Simulation summary

We ran PBEsol on monoclinic W2MoCrN4 (0 1 0) (Cm) (5.7 Å film) and found that its theoretical band-gap energy is 0.00 eV.
When magnesium monoxide (MgO) is calculated with r²SCAN, the theoretical band-gap energy is 5.74 eV. In experiments on MgO (Fm-3m), the band gap is 7.8 eV (rock-salt, approximate).
We ran HSE06@PBE on 3C-carborundum (1 1 0) (6.2 Å film, hydrogen-capped) and found that its theoretical band-gap energy is 3.43 eV. Measurements on bulk SiC (β (cubic, diamond-type), F-43m) find a band gap of 2.2 eV.
We ran PBEsol on orthorhombic TiVMn2B2 (Fmm2) and found that its theoretical band-gap energy is 0.00 eV.
We ran HSE06 on trigonal ordered InP0.5As0.5 (P3m1) and found that its theoretical band-gap energy is 0.91 eV.
When 2H-barium cobaltate (P63/mmc) is calculated with LDA, the theoretical band-gap energy is 0.00 eV.
When hexagonal LaZn3PbSi (P63/mmc) is calculated with PBE, the theoretical band-gap energy is 0.00 eV.
When monoclinic Cs2LiGaH4F2 (C2/m) is calculated with PBEsol, the theoretical band-gap energy is 2.33 eV.
We ran HSE03 on monoclinic zinc metasilicate (ZnSiO3) (C2/m) and found that its theoretical band-gap energy is 4.30 eV.
When face-centered cubic elemental lithium is calculated with LAK, the theoretical band-gap energy is 0.00 eV. Experimentally, Li (bcc, Im-3m) has a band gap of 0 eV (a metal, no gap).
We ran PBE on tetragonal GaAl2As3 (I-4m2) and found that its theoretical band-gap energy is 1.10 eV.
When rhombohedral CdPbSSe (11-20) (R3m) (8.1 Å film) is calculated with HSE06@PBE, the theoretical band-gap energy is 1.89 eV.
We ran PBEsol on a (10-10) slab of cadmoselite (cadmium(II) selenide) (11.2 Å film) and found that its theoretical band-gap energy is 1.13 eV. When bulk CdSe (P63mc) is measured, the band gap is 1.7 eV (bulk).
We ran PBEsol on rock salt lead monosulfide (0 0 1) (Fm-3m) (5.9 Å film) and found that its theoretical band-gap energy is 1.51 eV. As measured, bulk PbS (Fm-3m) has a band gap of 0.42 eV (300 K).
We ran PBE0@PBE on the (001) surface of α-cristobalite SiO2 (P41212) (5.3 Å film) and found that its theoretical band-gap energy is 6.02 eV. Experiment gives bulk SiO2 (phase not stated) a band gap of 9.0 eV (300 K).
We ran HSE06@PBE on the (010) surface of SnGe2Te3 (Cm) (4.2 Å film) and found that its theoretical band-gap energy is 0.85 eV.
We ran r²SCAN on Bi4O4TeSe (Cmmm) and found that its theoretical band-gap energy is 0.46 eV.
When trigonal HfSSe (P3m1) is calculated with HSE06@PBE, the theoretical band-gap energy is 1.32 eV.
When monoclinic Zn3S2Se (Cc) is calculated with HSE06@PBE, the theoretical band-gap energy is 3.21 eV.
We ran revPBE+D3(BJ) on trigonal Ga6Te2SSe3 (P321) and found that its theoretical band-gap energy is 0.68 eV.
We ran BLYP on cinnabar-type mercury(II) telluride and found that its theoretical band-gap energy is 0.72 eV. As measured, HgTe (zincblende, F-43m) has a band gap of 0.0 eV (298 K, zero-gap, direct).
We ran PBE on Co2Si-type dinickel germanide (0 1 0) (7.7 Å film) and found that its theoretical band-gap energy is 0.00 eV.
We ran HSE06@PBE on wurtzite zinc monoselenide (10-10) (P63mc) (3.5 Å film) and found that its theoretical band-gap energy is 3.19 eV. Experiment gives ZnSe (P63mc) a band gap of 2.87 eV (at 15 K, by transmission spectroscopy, on a single crystal).
When cubic CaAu2Cd (1 1 0) (Fm-3m) (4.9 Å film) is calculated with PBEsol, the theoretical band-gap energy is 0.00 eV.
When monoclinic CsSbO2 (0 0 1) (C2/c) (4.7 Å film) is calculated with BLYP+D3, the theoretical band-gap energy is 2.27 eV.
When scheelite-type lead tungsten oxide (I41/a) is calculated with PBE, the theoretical band-gap energy is 3.33 eV. Measurements on it find a band gap of 3.9 eV (scheelite).
When titanium(IV) oxide-B is calculated with HSE06, the theoretical band-gap energy is 4.50 eV. When it is measured, the band gap is 3.0 eV (TiO2 (B), n-type).
We ran PBEsol on a sheet of Hf2Zr2Te4SSe3 and found that its theoretical band-gap energy is 0.00 eV.
When rhombohedral Ni2Al5 (11-20) (R-3m) (7.1 Å film) is calculated with r²SCAN, the theoretical band-gap energy is 0.00 eV.
We ran HSE03 on Ga3AlP4 (Amm2) and found that its theoretical band-gap energy is 2.12 eV.
We ran LDA (VWN) on Hf3ZrS8 (P2/m) and found that its theoretical band-gap energy is 0.60 eV.
We ran PBEsol on rhombohedral PdNiSi4 (11-20) (R-3m) (7.9 Å film) and found that its theoretical band-gap energy is 0.00 eV.